Simulation summary

Calculations on AgPd3Ti2 [P4mm] with LDA yield a DOS near EF (about ±0.2 eV) of 0.444 states/eV per atom. With HSE06, we obtain for cadmium diarsenide [I4122] ([001] axis strained uniaxially by +0.8%) a mean transverse strain ε_trans of -0.292 %. With PET-OMAD-S (machine-learned potential), we obtain for AlGa2N2P [P3m1] a formation energy of -0.52 eV/atom. Calculations on CdPb3S2Se2 [R-3m] with LDA (remark: doubtful) yield an electron band mass of 0.21 mₑ. With r2SCAN, we obtain for AlCaSi [Cmcm] a V/N of 20.8 Å^3/atom. With PBEsol+DMFT, we obtain for PtRhV2 [P4/mmm] a largest local d moment surviving at long times in the paramagnet of 0.338 μB, a largest unscreened (instantaneous) d-shell local moment of 1.926 μB and a m*/m_band of 1.353. Calculations on AgAuCl6 [R-3] with HSE06 yield a density of 4.236 g/cm^3, a mean NN distance of 2.387 Å, an a-axis lattice constant of 6.389 Å, a unit cell dimension c of 17.21 Å and an avg. NN distance at the Cl site (2 neighbors) of 2.534 Å. With PBEsol, we obtain for L12 Pt3Ag [Pm-3m] (+1% uniaxial strain along [110]) a V/N of 15.3 Å^3/atom. In experiments on unstrained Pt3Ag (Pm-3m), the volume is 14.83 Å³/atom (diffraction). With r2SCAN, we obtain for Ga6BAs7 [R3m] (remark: without LO-TO splitting) a highest-frequency Γ mode without LO–TO splitting of 634 cm⁻¹. With PET-MAD-S 1.6 (machine-learned potential), we obtain for zinc-blende ZnS a V/N of 19.6 Å^3/atom. In experiments on ZnS (F-43m), the volume is 19.78 Å³/atom (diffraction). Calculations on Rh5Sn3 [Cmmm] with PBEsol yield a lowest optical phonon frequency at Γ (imaginary shown as negative) of 67.71 cm⁻¹. Calculations on Ba2CaSe4Sr [Cmmm] with r2SCAN yield a calculated band gap of 2.44 eV. Calculations on As8Ga9N [P31m] with AM05 yield a calculated band gap of 0.00 eV. Calculations on IPSr2 [P-3m1] with PBEsol yield a bulk modulus B of 29 GPa. Calculations on Hf2NSi [Immm] with r2SCAN yield a formation energy of -0.54 eV/atom. Calculations on CuRh [P4/nmm] with LAK yield a formation energy of 0.02 eV/atom. With PBEsol, we obtain for CsO3RbSn2 [R-3m] (pressurized to 6 GPa) a V/N of 20.7 Å^3/atom. With PET-OMAD-S (machine-learned potential), we obtain for FeB-type hafnium monosilicide (pressurized to 5 GPa) a V/N of 16.2 Å^3/atom. In the lab, HfSi (Pnma) at ambient pressure shows a volume of 16.97 Å³/atom (diffraction). Calculations on As3SbSe2Y6 [C2] with optB88-vdW (remark: doubtful: it includes the strain energy of another functional's geometry) yield a formation energy of -1.69 eV/atom. With PET-MAD-S 1.6 (machine-learned potential), we obtain for GaTaTiZn [I-4m2] an elastic stiffness constant C44 of 127.9 GPa, a VRH Poisson's ratio of 0.268, an isotropic aggregate VP of 4.810 km s⁻¹, an aggregate shear-wave velocity VS of 2.708 km s⁻¹ and an elastic-constant Debye temperature TD of 359.4 K. With HSE06, we obtain for CrB [Cmcm] (+2.25% shear strain between [001] and [010]) a calculated band gap of 0.00 eV. Experimentally, unstrained CrB (orthorhombic, Bf type, Cmcm) has a band gap of 0 eV (metallic, no gap). With HISS, we obtain for C4HfVW2 [P4/mmm] (lattice fixed to that of HfTa2VC4) a DOS near EF (about ±0.2 eV) of 0.340 states/eV per atom. Calculations on rhombohedral potassium niobate [R3m] with r2SCAN (remark: doubtful) yield a direction-averaged hole mass mh (harmonic mean) of 1.689 mₑ. With PBEsol, we obtain for NNbO2Sr [P4mm] a lowest optical phonon frequency at Γ (imaginary shown as negative) of 129.9 cm⁻¹, a mean electronic dielectric constant ε∞ of 5.744 and a zero-frequency electronic refractive index (directional average) of 2.397.